{"compound": "ScGaN2", "space_group": "#166", "system": "biaxial ε∥ = +1%, (10-10) plane", "method": "GW (G0W0@PBE)", "calculated energy gap [eV]": 2.58}
{"compound": "CoPdNi2Si2Ge2", "space_group": "#6", "system": "lattice parameters set to PtPdNi2Si2Ge2 values", "method": "r2SCAN", "DOS near EF (about ±0.2 eV) [states/eV per atom]": 0.324}
{"compound": "TiCo2Cu", "space_group": "#156", "method": "MACE-MPA-0 (machine-learned potential)", "remark": "without LO-TO splitting", "top zone-centre optical mode [cm⁻¹]": 237}
{"compound": "CdZnSe2", "space_group": "#115", "system": "biaxial ε∥ = +1%, (001) plane", "method": "HSE06@PBE", "calculated energy gap [eV]": 1.65, "lab value": "unstrained CdZnSe2 (alloy, F-43m): band gap = 2.1 eV (experimental value quoted from Adachi's 2009 compilation)"}
{"compound": "GaB3N3P", "space_group": "#25", "method": "PET-OMat-S+D3(BJ) (machine-learned potential)", "remark": "without LO-TO splitting", "top zone-centre optical mode [cm⁻¹]": 1272}
{"compound": "MoMn3O8", "space_group": "P2/m", "system": "+1% biaxial strain in the (001) plane", "method": "PBE", "longest Mn–neighbour distance in the first coordination sphere [Å]": 1.981, "perpendicular strain ε⊥ along the (001) normal [%]": -1.048}
{"compound": "ZrNbTi2O8", "space_group": "#21", "system": "biaxial ε∥ = +0.8%, (010) plane", "method": "LDA", "remark": "doubtful: the average over energy may be far from the value at the Fermi level itself, and can even change the other way", "DOS near EF (about ±0.4 eV) [states/eV per atom]": 0.361}
{"compound": "InCrO3", "space_group": "#161", "system": "biaxial ε∥ = -1%, (10-10) plane", "method": "vdW-DF2", "calculated energy gap [eV]": 1.11}
{"compound": "Zn2InAl3", "space_group": "#42", "method": "MACE-MPA-0 (machine-learned potential)", "Hill shear modulus [GPa]": 11.12, "VRH-averaged elastic modulus E [GPa]": 31.36}
{"compound": "NaGdSSe", "space_group": "#160", "system": "biaxial ε∥ = +1.5%, (0001) plane", "method": "MACE-MPA-0 (machine-learned potential)", "cell volume per atom [A^3/atom]": 25.6}
{"compound": "magnesium cobaltite", "space_group": "#227", "method": "PBE+U", "maximum local spin moment [Bohr magnetons]": 0.000}
{"compound": "CsGeI2Br", "space_group": "Pmm2", "method": "PBE", "ρ_calc [g/cm³]": 4.405, "mean distance to the closest neighbouring atom [Å]": 3.136}